Simulation summary

Task: estimate the HSE result for ThTeSe2 (P21/m) (carriers: both).
Answer: smallest HSE06-calculated vertical energy distance from the hole band to the next band near the VB edge 0.40 eV, electron–hole directional contrast (HSE06) 51.8 and average effective mass of the heavier carrier (HSE06) 0.89 m_0

Q: What does r2SCAN+rVV10 give for PbBi$_2$S$_4$ (R-3m)?
A: The V/N is 26 Å³ per atom.
In experiments on PbBi2S4 (Pnma), the volume is 25.19 Å³/atom (diffraction).

Q: What does r²SCAN give for Al$_7$O$_3$N$_5$ (R3m)?
A: The E$_f$ is -2.1 eV per atom.

Q: What does r²SCAN give for La$_4$Sn$_2$O (I4/mmm)?
A: The G is 30 GPa and the Young modulus is 78 GPa.

Task: estimate the GGA-PBEsol result for Bi2GeO5 (Cmc21).
Answer: net magnetic moment μ 0.0 μB per atom

Task: estimate the r²SCAN result for SrLa$_2$Be$_2$P$_4$ON$_{10}$ (P4bm).
Answer: net magnetic moment μ 0.0 μB per atom

Q: What does r²SCAN give for CoNi$_3$H$_6$ (P1)?
A: The E$_f$ is 0.1 eV per atom.

Task: estimate the r2SCAN+U result for BaLaFeO$_4$ (I4mm).
Answer: E$_f$ -2.9 eV per atom